First-principles data

When RbGeI3 (Pm-3m) at ambient pressure is measured, the volume is 43.07 Å³/atom (diffraction).
Q: What does DFT-LDA give for RbGeI3 [Pm-3m] (at 0.5 GPa)?
A: The volume per atom is 37.5 A^3/atom.

Task: estimate the PET-OMat-S+D3(BJ) (machine-learned potential) result for MoSSe [P3m1, No. 156] (+1% biaxial strain parallel to (0001)).
Answer: volume per atom 18.8 A^3/atom

Task: estimate the r2SCAN meta-GGA result for GaAlNP [Cm, No. 8] (-1.6% biaxial strain parallel to (001)).
Answer: volume per atom 14.8 A^3/atom

Q: What does DFT (PBE) give for Re3B [Cmcm, No. 63] (-1% uniaxial strain parallel to [100])?
A: The mean density of states in a window of roughly ±0.2 eV centred on E_F is 0.541 states/eV per atom, the E(ε) − E(0) is 1.638 meV/atom and the tension-positive uniaxial stress is -4.393 GPa.